Computed values

* hexagonal AuO2Y (No. 194), (0001) in-plane biaxial strain of +1.5%: SCAN computed smallest direct gap 2.943 eV
* wurtzite aluminum monophosphide (No. 186), uniaxially strained by +1% along [1-100]: BLYP computed smallest direct gap 2.267 eV; vs lab value: unstrained AlP (F-43m): smallest direct gap = 3.62 eV
* hexagonal C2HfSi (No. 186): TPSS computed smallest direct gap 1.149 eV
* zirconium(IV) molybdate, 2D sheet, in-plane εxx = εyy = +2%: HSE06@PBE computed smallest direct gap 5.120 eV
* rhombohedral SSe5Sn3 (No. 146), ε_biax = +1.5% in the (0001) plane, all other strains zero: HSE06@PBE computed smallest direct gap 1.308 eV; vs lab value: unstrained SSe5Sn3 (alloy, P-3m1): optical gap = 1.41 eV (300 K, piezoreflectance)
* monoclinic Hg2Te3Zn (No. 5), under uniaxial strain of +1% in the [001] direction, other dimensions fixed: PBE0@PBE computed smallest direct gap 1.749 eV
* ScInGaN3 (Imm2), +2.4% biaxial strain in the (001) plane, other dimensions held: optB88-vdW computed smallest direct gap 1.160 eV
* rhombohedral AgAlSSe (No. 160), ε_biax = +3% in the (0001) plane, all other strains zero: HSEsol computed smallest direct gap 0.200 eV
* rhombohedral ordered GaTe0.5Se0.5 (No. 160), uniaxially strained by +1.5% along [1-100]: PBE0@PBE (remark: doubtful: the step to a band edge, which was taken from another method's bands, may not hold here) computed smallest direct gap 0.940 eV; vs lab value: GaTe0.5Se0.5 (alloy, monoclinic, C2/m): band gap = 1.8 eV (nanostructure, photoluminescence)
* Ti2N2O (Cmc21): DFT-r2SCAN computed smallest direct gap 2.608 eV
* rhombohedral Li2NbSe6Ta (No. 146): PBE0@PBE computed smallest direct gap 1.652 eV
* rutile GeO2 (P42/mnm), +0.75% uniaxial strain along [001]: GLLB-SC computed smallest direct gap 3.349 eV; vs lab value: unstrained GeO2 (rutile, P42/mnm): optical gap = 5.35 eV (direct-allowed transition)
* CaCd2As2 (P-3m1): GW (G0W0@PBE) computed smallest direct gap 0.608 eV
* tetragonal ordered Mg0.75Zn0.25O (No. 123), under 2.5 GPa: DFT-HSE06 computed smallest direct gap 5.450 eV
* rhombohedral cadmium metastannate (No. 155), (0001) in-plane biaxial strain of -3%: DFT-PBEsol computed smallest direct gap 0.642 eV; vs lab value: unstrained CdSnO3 (Pnma): band gap = 3.0 eV (powder)
* Cu2O (Pn-3m), +2.4% biaxial strain in the (001) plane: HSEsol computed smallest direct gap 1.879 eV; vs lab value: unstrained Cu2O (cuprite, Pn-3m): band gap = 2.2 eV